First-principles data

Within PBEsol+D3, cubic perovskite CsCdBr3 (space group Pm-3m) is found to have a heat of formation of -1.76 eV/atom. Experiment gives CsCdBr3 (P63/mmc) a formation enthalpy of -743 kJ/mol, or -1.54 eV/atom (powder, 298.1 K, solution calorimetry). Within DFT-PBEsol, Li2SrTa2O7 (space group I4/mmm) is found to have a heat of formation of -2.89 eV/atom. Ge4S2TeSe (space group Pm) (1 + 1 superlattice) was studied in rVV10, where its heat of formation equals -0.27 eV/atom. Within DFT (LDA), hexagonal LaGe₂ (lanthanum digermanide) (space group P6/mmm) is found to have a heat of formation of -0.70 eV/atom. Within WC, tetragonal ordered Sr₀.₅Ba₀.₅ZrO₃ (space group P4/mmm) (remark: doubtful: it includes the strain energy of another functional's geometry) is found to have a heat of formation of -3.48 eV/atom. Within PBE+D3, trigonal ordered Cd₀.₅Hg₀.₅O (space group P3m1) is found to have a heat of formation of -0.63 eV/atom. Within SevenNet-l3i5 (machine-learned potential), rhombohedral Ga₂InScO₆ (space group R3) (1 + 1 superlattice) is found to have a heat of formation of -2.15 eV/atom. Within DFT-PBEsol, orthorhombic Al₃PSbAs (space group Pmm2) (2 + 2 superlattice) is found to have a heat of formation of -0.34 eV/atom. A free-standing 2D crystal of CdI₂ (cadmium iodide) was studied in PBE+D3(BJ), where its heat of formation equals -0.81 eV/atom. Within DFT-PBE, Sc2CdHgIn2C4 (space group P-4m2) (1 + 1 superlattice) is found to have a heat of formation of 0.81 eV/atom. monoclinic NiPdSiGe (space group Pm) (1 + 1 superlattice) was studied in DFT-PBEsol, where its heat of formation equals -0.47 eV/atom. Within DFT-PBEsol, tetragonal ordered ThSi₀.₅Ge₀.₅Te (space group P4/mmm) (1 + 1 superlattice) is found to have a heat of formation of -0.98 eV/atom. HfZrSnSiO8 (space group Pmm2) (2 + 2 superlattice) was studied in DFT (r2SCAN), where its heat of formation equals -3.01 eV/atom. Within SevenNet-0 (machine-learned potential), monoclinic AuAgCs₂O₂ (space group C2/m) (1 + 1 superlattice) is found to have a heat of formation of -0.85 eV/atom. Within PET-MAD-S 1.6 (machine-learned potential), tetragonal TiAg₄S₄ (space group I4̄2m) is found to have a heat of formation of -0.58 eV/atom. Within DFT-PBE, BaSrTiRuO6 (space group P4/mmm) (2 + 2 superlattice) is found to have a heat of formation of -2.45 eV/atom.